Calculated properties

Q: What does Tersoff (force field) give for 8H-SiC (+1% (0001) biaxial strain)?
A: The volume is 10.5 Å³/atom.
In experiments on unstrained SiC (8-layer polytype, P63mc), the volume is 10.34 Å³/atom (diffraction).

Task: estimate the LDA result for SbBN2 (space group P-6m2).
Answer: volume 12.1 Å³/atom

Q: What does SevenNet-0 (machine-learned potential) give for YScInN3 (space group C2/m)?
A: The volume is 13.2 Å³/atom.

Task: estimate the PBE result for ordered In0.6Ga0.4P0.8As0.2 (space group R3m) (uniaxially strained by +0.75% along [0001]).
Answer: volume 24.9 Å³/atom

Task: estimate the r2SCAN result for CoNiCuIn (space group F-43m) (remark: doubtful).
Answer: volume 13.4 Å³/atom

Task: estimate the GFN1-xTB (tight binding) result for Ti4CN3 (space group R-3m) (-3% (0001) biaxial strain).
Answer: volume 9.0 Å³/atom

Q: What does SCAN give for Ba2TiPbO6 (space group P4/mmm)?
A: The volume is 14.2 Å³/atom.

Task: estimate the GFN1-xTB (tight binding) result for WSe3 (space group Pm-3m).
Answer: volume 29.5 Å³/atom